First-principles data

formula	space group	system	functional	volume [Å³ per atom]	expt.
Ru<sub>4</sub>C	Pm-3m	-	DFT (r2SCAN)	12.6	-
Sn<sub>2</sub>PO<sub>4</sub>Cl	Ama2	+1.6% equibiaxial strain in (001)	PET-OMAD-S (machine-learned potential)	17.7	unstrained Sn2PO4Cl (Ama2): volume = 17.37 Å³/atom (diffraction)
SiO2	C2221	-	MACE-MPA-0 (machine-learned potential)	15.8	volume = 15.08 Å³/atom (diffraction)
Co₄MnC₂P	I4/mcm, No. 140	-	DFT (PBE)	9.3	-
B2 RuAl	Pm-3m	at 2 GPa	PET-OMat-S (machine-learned potential)	13.4	RuAl (Pm-3m) at ambient pressure: volume = 13.39 Å³/atom (diffraction)
Li<sub>5</sub>F<sub>3</sub>Cl<sub>2</sub>	R-3m	pressure: 3 GPa	DFT (r2SCAN)	10.7	-
Ag<sub>3</sub>AsSe<sub>3</sub>	R3c	+0.5% equibiaxial strain in (0001)	PET-OMAD-S (machine-learned potential)	22.3	unstrained Ag3AsSe3 (R3c): volume = 23.06 Å³/atom (diffraction)
GeSiO4	Cmmm	+2% biaxial strain in the (001) plane	rigid-ion Morse (force field)	9.1	-
CaRuO<sub>3</sub>	I4/mcm	-	SevenNet-0 (machine-learned potential)	11.8	CaRuO3 (Pnma): volume = 11.29 Å³/atom (diffraction)
hexagonal diamond Si	-	-	DFT (LDA)	19.9	Si (Fd-3m): volume = 20.02 Å³/atom (298 K, diffraction)
Sc3Si2N3O4	I-4m2	-	DFT (PBEsol)	9.4	-
HfTiS4	P21/m	-	DFT (r2SCAN)	18.9	-
MnTe	P6<sub>3</sub>/mmc	-	DFT (LDA)	21.5	volume = 25.20 Å³/atom (diffraction)
NbMoN<sub>2</sub>	Pmm2	-3.6% equibiaxial strain in (001)	DFT (PBEsol)	9.7	-
Pt4GeSi3	Cmc21	-	DFT (PBEsol)	15.3	-
HfTiSiGe	Pm	-	MACE-MPA-0 (machine-learned potential)	16.6	-
HfNb<sub>7</sub>C<sub>2</sub>N<sub>6</sub>	Pmm2	-2.4% equibiaxial strain in (100)	DFT (r2SCAN)	10.6	-
MgCdZn<sub>2</sub>O<sub>4</sub>	Cm	-	DFT (PBEsol)	12.9	-
Bi<sub>2</sub>O<sub>2</sub>Te	I4/mmm	-	DFT (PBE)	20.8	-
CoNi	P4/nmm	-	PET-OMat-S (machine-learned potential)	10.8	-
Sn3As4	Fd-3m	-	rev-vdW-DF2	28.7	-
chalcopyrite MgSiP<sub>2</sub>	-	-	DFT (PBEsol)	20.7	volume = 20.65 Å³/atom (diffraction)
PtCdSeTe	P4/mmm	-	DFT (r2SCAN)	22.2	-
B20 CoSi	P2<sub>1</sub>3	+1.6% equibiaxial strain in (111)	DFT (PBE)	11.1	-
Pb<sub>2</sub>HfSnO<sub>6</sub>	P4/mmm	-	DFT (LDA)	13.4	-
Ga6AlP2As5	R3m	+2% uniaxial strain along [0001]	SCAN	22.3	-
Al<sub>3</sub>P<sub>2</sub>Sb	P3m1	-	DFT (PBEsol)	23.2	-
CuSn<sub>3</sub>O<sub>4</sub>	P4mm	-	rev-vdW-DF2	16.7	-
SrIn<sub>2</sub>Al<sub>2</sub>	Imm2	-	SevenNet-l3i5 (machine-learned potential)	25.8	-
HfSnS<sub>2</sub>Se<sub>2</sub>	P3m1	+3% equibiaxial strain in (0001)	PBE+D3(BJ)	24.5	-
MgCd2ZnO4	P3m1	-	DFT (r2SCAN)	14.0	-
CsTlPtCl<sub>3</sub>Br<sub>3</sub>	R3m	-	DFT (PBE)	33.5	-